Computed values

## HfPtSi2 [Pmn21], -1.2% biaxial strain in the (001) plane
PBE results
longest distance from Pt to its first shell of neighbours: 2.698 Å
strain normal to the (001) plane: 1.320 %

## Cu12Sn2SiGe [Fmm2], -1% (010) biaxial strain
PBE results
longest distance from Ge to its first shell of neighbours: 2.821 Å
strain normal to the (010) plane: 1.280 %

## IrAg [R-3m]
MACE-MPA-0 (machine-learned potential) results
volume: 15.8 Å³ per atom

## HfTa2C3 [Immm]
PET-OMAD-S (machine-learned potential) results
lowest optical phonon at the zone centre (negative if imaginary): 119.9 cm⁻¹

## TaMoW2CN3 [P3m1]
SevenNet-l3i5 (machine-learned potential) results
formation energy: -0.31 eV per atom

## 3C-SiC [F-43m], +3% biaxial strain in the (001) plane
PBE results
density: 3.038 g/cm³
mean distance to the nearest neighbour: 1.925 Å
shortest distance from Si to its first shell of neighbours: 1.925 Å
longest distance from Si to its first shell of neighbours: 1.925 Å
strain normal to the (001) plane: -2.085 %
experiment: unstrained SiC (β, cubic, F-43m): density = 3.21 g/cm³ (theoretical)

## HfZr2Si3C6 [P31m]
PBE results
hole mass (harmonic mean over directions): 0.388 m_e

## PdPtSi2 [Pmn21], +1% (001) biaxial strain
r2SCAN results
longest distance from Pd to its first shell of neighbours: 2.920 Å
strain normal to the (001) plane: -0.979 %

## cubic barium zirconium oxide [Pm-3m], +0.75% (001) biaxial strain
CHGNet 0.3.0 (machine-learned potential) results
energy relative to the unstrained cell: 1.762 meV/atom
mean in-plane stress, positive in tension: 2.379 GPa

## HfVO4 [Pmmn], under 8 GPa pressure
BLYP results
largest spin moment on one atom: 1.103 μB

## InGaAl2N4 [P-42m]
PBEsol results
volume: 11.9 Å³ per atom

## NbPtS4 [P2/m]
PBE+D3(BJ) results
density: 6.133 g/cm³
mean distance to the nearest neighbour: 2.422 Å
lattice constant a: 5.427 Å
lattice constant b: 3.493 Å
lattice constant c: 5.946 Å
β of the conventional cell: 90.85 °

## zincblende boron monophosphide [F-43m]
GFN1-xTB (tight binding) results
volume: 12.0 Å³ per atom
experiment: volume = 11.77 Å³/atom (diffraction)

## Zr3TiPt4Si4 [Pm], +2% (001) biaxial strain
r2SCAN results
remark: doubtful: the average over energy may be far from the value at the Fermi level itself, and can even change the other way
density of states within about 0.4 eV of the Fermi level: 0.314 states/eV per atom

## Ge2BiGaTe5 [P3m1], -3% (0001) biaxial strain
LDA results
energy relative to the unstrained cell: 12.57 meV/atom
mean in-plane stress, positive in tension: -2.527 GPa

## rubidium fluoride (RbF) [Fm-3m]
LDA results
bulk modulus: 38 GPa
experiment: bulk modulus = 26.7 GPa (ultrasonic)

## Mg2ZnSi2 [P2/c]
PET-OMAD-S (machine-learned potential) results
volume: 18.5 Å³ per atom

## MnCrTi2O6 [R3]
vdW-DF2 results
net magnetic moment: 0.70 μB per atom

## SnSbF [P-6m2], under 4 GPa pressure
PBEsol results
density of states within about 0.2 eV of the Fermi level: 0.444 states/eV per atom
mean Fermi velocity: 7.329 10⁵ m/s

## Sn6C5Ge [P3m1], under 2 GPa pressure
PBEsol results
density of states within about 0.4 eV of the Fermi level: 0.161 states/eV per atom

## Zr5C3Si2 [R-3m], under 3 GPa pressure
LDA results
lattice constant a: 3.262 Å
lattice constant c: 47.90 Å
density: 6.189 g/cm³
mean distance to the nearest neighbour: 2.367 Å
shortest distance from C to its first shell of neighbours: 2.236 Å
longest distance from C to its first shell of neighbours: 2.332 Å

## chromous bromide (CrBr2) [P-1]
PBE+D3(BJ) results
longest distance from Cr to its first shell of neighbours: 2.526 Å

## K2NbBiO6 [Fm-3m]
SevenNet-l3i5 (machine-learned potential) results
formation energy: -1.75 eV per atom

## wurtzite Si0.5Ge0.5 [P63mc], +4.5% (0001) biaxial strain, out-of-plane dimension fixed
r2SCAN results
mean distance to the nearest neighbour: 2.449 Å
shortest distance from Ge to its first shell of neighbours: 2.449 Å
longest distance from Ge to its first shell of neighbours: 2.488 Å

## stannite copper iron tin sulphide, uniaxially strained by +4.5% along [110]
LDA results
net magnetic moment: 0.44 μB per atom

## fcc copper
revPBE results
bulk modulus: 131 GPa
experiment: bulk modulus = 140 GPa (cold-drawn)

## Fe3TlTe3 [P63/m]
PBE results
density of states within about 0.4 eV of the Fermi level: 0.655 states/eV per atom
spin polarisation near the Fermi level: 37.19 %
largest spin moment on one atom: 2.162 μB

## Ge5SiN8 [R-3m], +1% biaxial strain in the (0001) plane
PBEsol results
volume: 9.8 Å³ per atom

## titanium disulphide (TiS2) [P-3m1], uniaxially strained by +1.5% along [11-20]
GFN1-xTB (tight binding) results
remark: doubtful: it relaxed to a cell whose proportions differ from the given one's by over 8%
density of states within about 0.2 eV of the Fermi level: 0.376 states/eV per atom
mean Fermi velocity: 0.990 10⁵ m/s
energy relative to the unstrained cell: 1.461 meV/atom
uniaxial stress, positive in tension: 1.361 GPa

## Al2PAs [R3m]
PBE+D3 results
elastic constant C13: 38.05 GPa
elastic constant C33: 155.0 GPa
elastic constant C44: 39.26 GPa
Poisson's ratio (Hill average): 0.257
Vickers hardness (empirical estimate): 6.726 GPa
longitudinal speed of sound in a polycrystal: 6.700 km/s

## CrMoB2 [I-4m2]
PBEsol results
formation energy: -0.54 eV per atom

## PtSi2C2Sn [P3m1]
PW91+SOC results
remark: doubtful: it includes the strain energy of another functional's geometry
formation energy: -0.03 eV per atom